Calculated properties

Compound	Space group	Case	Method	Remark	Volume [Å³/atom]	expt.
CuZr	Cm	+0.5% biaxial strain in the (001) plane	GGA-PBEsol	-	16.9	-
Mg5Cd3S8	P222	-0.5% uniaxial strain along [100]	PET-OMAD-S (machine-learned potential)	-	23.3	-
CsFeTiO4	Imm2	-	PBE+U	-	20.6	-
Mo2Re2SSe7	P3m1	-	r2SCAN+D3(BJ)	-	20.0	-
MoAl5	P6322	+2% uniaxial strain along [0001]	TPSS	-	15.5	unstrained MoAl5 (P6322): volume = 15.43 Å³/atom (diffraction)
BaHg	Pm-3m	-1% biaxial strain in the (001) plane	PBE+D4	-	35.2	-
Er2MnB2	P42/mnm	-	GGA-PBE	-	15.9	-
NaBiRu2O6	P4/mmm	-	vdW-DF2	-	13.1	-
Si8C3Ge5	Cm	-	PET-OMat-S (machine-learned potential)	-	17.0	-
ScBN2	P4/mmm	-	GGA-PBEsol	-	9.1	-
ScLaBiFeO6	R3	-	SevenNet-l3i5+D3(BJ) (machine-learned potential)	-	12.9	-
Ti3SiO8	R-3	-	LDA	-	8.8	-
BaHgO2	R-3m	+2.4% uniaxial strain along [1-100]	LDA	-	22.1	unstrained BaHgO2 (P6322): volume = 20.59 Å³/atom (diffraction)
cubic PbZrO3	Pm-3m	at 6 GPa	SCAN	-	13.9	PbZrO3 (Pbam) at ambient pressure: volume = 14.25 Å³/atom (300 K, diffraction)
HfZrO4	I41/a	-0.8% uniaxial strain along [001]	PET-MAD-S 1.6 (machine-learned potential)	-	11.1	-
Pb2Cd2SSe3	Pm	-	GGA-PBE	-	25.9	-
NaCl-type BaTe	-	-	GGA-PBE	-	44.5	volume = 42.62 Å³/atom (diffraction)
Ga4AsSb3	Cm	at 1.5 GPa	MACE-MPA-0 (machine-learned potential)	-	27.5	-
cubic SrTiO3	Pm-3m	-	AM05	-	11.9	volume = 11.91 Å³/atom (diffraction)
ZrNbCu2	Amm2	-	GGA-PBE	-	16.4	-
GaAl3As3Bi	R3m	-	r²SCAN	-	25.0	-
BN	P-6m2	at 1.5 GPa	GFN1-xTB (tight binding)	-	8.5	BN (F-43m) at ambient pressure: volume = 5.91 Å³/atom (diffraction)
CuSe2O5	C2/c	-1.5% biaxial strain in the (010) plane	rev-vdW-DF2	not the ground state	13.6	unstrained CuSe2O5 (C2/c): volume = 13.97 Å³/atom (292 K, diffraction)
CuS	P42/mmc	-1% uniaxial strain along [110]	GGA-PBE	-	18.4	unstrained CuS (P63/mmc): volume = 16.96 Å³/atom (295 K, diffraction)
HfZr2N3	P21/m	+1% uniaxial strain along [100]	GGA-PBE	-	12.0	-
WMoS2Se2	P-6m2	-	PBE+D3(BJ)	-	18.5	-
VPtSi	F-43m	at 16 GPa	GGA-PBE	-	15.2	-
orthorhombic BaI2	Pnma	-	PBEsol+D3(BJ)	-	38.5	volume = 42.18 Å³/atom (diffraction)
NbRu	Cmmm	-	r²SCAN	-	15.8	NbRu (P4/mmm): volume = 15.21 Å³/atom (diffraction)
Rb2AgSbI6	P4/mmm	-	MACE-MPA-0 (machine-learned potential)	-	45.0	-
Ga3Al5As8	P3m1	P3m1 order with 12% unlike pairs	GFN1-xTB (tight binding)	-	22.5	-
BaCaFe2O6	P4/mmm	spins alternating (001) planes	GGA-PBEsol	-	11.2	-